We ran PBE0 on elpasolite InNaCs<sub>2</sub>F<sub>6</sub> and found that its heat of formation is -2.87 eV/atom.
We ran hybrid DFT (HSE06) on ZnCd<sub>2</sub>AsI<sub>3</sub> [Amm2] and found that its theoretical lowest direct bandgap is 2.04 eV.
We ran DFT (r2SCAN) on AuPd<sub>2</sub>CaGe [P4/nmm] and found that its magnetic moment is 0.00 Bohr magnetons per atom.
We ran diffusion Monte Carlo on cohesion (with LDA's fixed nodes) on ScHSe [P-6m2] and found that its cohesive energy E<sub>coh</sub> from diffusion quantum Monte Carlo is 4.32 eV/atom.
When LaCeTeF4 [P63mc] is calculated with r2SCAN+U (remark: the magnetic order is undecided), the largest local moment is 0.95 μB, the saturation magnetic polarisation J<sub>s</sub> is 0.09 T and the energy change from FM to the most stable non-FM ordering is 0.0 meV per magnetic atom.
When Rb5Pd2Cl9 [C2/m] is calculated with DFT (r2SCAN), the heat of formation is -1.67 eV/atom.
We ran DFT (PBE) on vacancy-ordered double perovskite MnRb<sub>2</sub>Cl<sub>6</sub> and found that its atomic volume is 28.9 Å^3/atom. In the lab, it shows a volume of 26.45 Å³/atom (diffraction).
We ran r2SCAN+rVV10 on InTe-II and found that its mass density is 6.79 g/cm3, its E<sub>coh</sub> per atom is 2.96 eV/atom and its DOS(E<sub>F</sub>) is 0.445 per eV per atom. In experiments on InTe (I4/mcm), the density is 6.29 g/cm³ (298 K).
We ran r2SCAN+rVV10 on PtICl [P-1] and found that its atomic volume is 27.9 Å^3/atom.
When Cu<sub>3</sub>KO<sub>2</sub> [P-3m1] is calculated with hybrid DFT (HSE06), the theoretical lowest direct bandgap is 2.85 eV.
We ran hybrid DFT (HSE06) on Be<sub>2</sub>SiO<sub>4</sub> [I-42d] and found that its theoretical lowest direct bandgap is 8.12 eV. As measured, Be2SiO4 (R-3) has a band gap of 8.5 eV (single crystal, 300 K, estimate from VUV reflection and luminescence excitation spectra).
When BeNi<sub>3</sub>Ho<sub>5</sub> [C2/m] is calculated with DFT (r2SCAN), the atomic volume is 20.8 Å^3/atom.